DFT results

Crystal & Space group & Case & Theory & Remark & Result & experiment \\
\hline
Mg2CdCaTe4 & Cm & - & PBEsol & without LO-TO splitting & highest Γ-point phonon frequency 258 cm-1 & - \\
cubic perovskite CaHfO$_3$ & - & - & PBEsol & doubtful & m$_h$* (harmonic average over directions) 1.313 m_e & - \\
Ga$_3$P$_2$As & No. 156 & - & LDA & - & calculated E$_g$ 1.0 eV & - \\
TiSi & No. 65 & started as Amm2 & PBEsol & doubtful: it includes the strain energy of another functional's geometry & energy difference ΔE with respect to the Pnma phase 233.1 meV per atom & - \\
GaScO$_3$ & No. 12 & on the lattice of GaAlO3 & PBE & - & conduction-band effective mass 0.51 m_e & - \\
PbZnSe2 & R3m & - & PET-OMat-S (machine-learned potential) & - & E$_{form}$ -0.5 eV atom⁻¹ & - \\
HfSnO$_4$ & No. 65 & - & LDA & without LO-TO splitting & highest Γ-point phonon frequency 775 cm-1 & - \\
GdCo$_3$Si$_2$ & No. 74 & - & PBE+U & - & magnetic moment per atom 1.2 μB per atom & - \\
Ti$_2$SiGe & No. 187 & +2% biaxial strain in the (11-20) plane & PBEsol & doubtful & average DOS within approximately ±0.2 eV of the Fermi level 0.579 states/eV per atom & - \\
RbMgVF$_6$ & No. 74 & - & r2SCAN & - & magnetic moment per atom 0.2 μB per atom & - \\
TaVO5 & P2/m & at 5 GPa & PET-OMat-S (machine-learned potential) & - & volume per atom 12 A^3/atom & TaVO5 (Pnma) at ambient pressure: volume 16.19 Å³/atom (diffraction) \\
beta-quartz SiO$_2$ & - & -2% uniaxial strain along [11-20] & PBE0@PBE & - & calculated E$_g$ 8.1 eV & unstrained SiO2 (amorphous, fused silica): band gap 9.0 eV (298 K) \\
PtPdSi & No. 38 & -0.8% biaxial strain in the (001) plane & LDA & - & average DOS within approximately ±0.2 eV of the Fermi level 0.206 states/eV per atom & - \\
SnSiGe$_2$ & No. 160 & -1.6% uniaxial strain along [0001] & GFN1-xTB (tight binding) & - & energy relative to the unstrained structure 1.897 meV per atom; uniaxial stress σ (positive in tension) -1.529 GPa & - \\
ZrVN$_2$ & No. 123 & - & PBE & not the ground state & magnetic moment per atom 0.4 μB per atom & - \\
Ga & No. 64 & - & PBEsol & - & unit-cell parameter a 4.548 Å; lattice constant c 4.476 Å; calculated density 5.962 g/cm3; avg. NN distance r$_{NN}$ 2.492 Å; d$_{min}$(Ga–first shell) 2.492 Å; distance from gallium to the furthest atom in its first coordination sphere 2.791 Å & a = 4.52 Å (A11, 293 K, on the paper's own axes), density 5.91 g/cm³ (alpha (A11)) \\
Sb4STe5 & Pm & - & PET-OMAD-S+D3(BJ) (machine-learned potential) & - & lowest ω$_{opt}$(Γ) (< 0 if imaginary) 46.82 cm-1 & - \\
HfGeSi$_2$O$_8$ & No. 71 & - & PBEsol & - & volume per atom 9 A^3/atom & - \\
SrHgOTe & No. 63 & - & PBE & - & volume per atom 29 A^3/atom & - \\
Ag$_2$CdSiSe$_4$ & No. 40 & - & PBEsol & - & calculated density 5.576 g/cm3; avg. NN distance r$_{NN}$ 2.408 Å; unit-cell parameter a 8.406 Å; unit cell dimension b 8.391 Å; lattice constant c 11.35 Å & - \\
TiSiO$_4$ & No. 82 & +1% biaxial strain in the (110) plane, other dimensions held & PBE & - & energy relative to the unstrained structure 2.592 meV per atom; mean in-plane stress σ$_∥$ (positive = tensile) 2.227 GPa & - \\
KFe$_2$F$_5$ & No. 15 & - & PBE+U & - & unit-cell parameter a 9.072 Å; unit cell dimension b 10.87 Å; lattice constant c 6.354 Å; lattice angle β of the conventional cell 125.7 deg & - \\
PbGeO$_4$ & No. 65 & - & LDA & - & lowest ω$_{opt}$(Γ) (< 0 if imaginary) 44.68 cm-1 & - \\
PtNi3GeSi3 & Pm & -3% uniaxial strain along [001] & PBE & - & unit-cell parameter a 5.353 Å; unit cell dimension b 3.516 Å; lattice constant c 5.651 Å; calculated density 8.245 g/cm3; avg. NN distance r$_{NN}$ 2.334 Å; d$_{min}$(Ge–first shell) 2.320 Å & - \\
cubic CsPbI$_3$ & - & - & PBEsol & - & calculated min. direct gap 1.203 eV & - \\
L10 AuCu & - & -2% biaxial strain in the (001) plane & PBE & without LO-TO splitting & highest Γ-point phonon frequency 189 cm-1 & - \\
VHfS$_2$Se$_2$ & - & sheet, +2% uniaxial strain along a shortest lattice vector, other dimensions held & PBEsol & - & magnetic moment per atom 0.2 μB per atom & - \\
MoGeSi & No. 107 & +1.5% biaxial strain in the (001) plane & PET-OMat-S (machine-learned potential) & - & energy relative to the unstrained structure 7.970 meV per atom; mean in-plane stress σ$_∥$ (positive = tensile) 5.813 GPa & - \\
HfSSe & - & sheet & PBE & - & in-plane ⟨Y$_{2D}$⟩ 73.62 N/m & - \\
BiSb3Te6 & R3m & -2.4% uniaxial strain along [1-100] & PET-MAD-S 1.6+D3(BJ) (machine-learned potential) & - & volume per atom 33 A^3/atom & - \\
Pt$_2$NiSi$_6$ & No. 71 & - & r2SCAN & - & calculated E$_g$ 0.0 eV & - \\
GeSnO4 & Cmmm & - & MS2 & without LO-TO splitting & highest Γ-point phonon frequency 801 cm-1 & - \\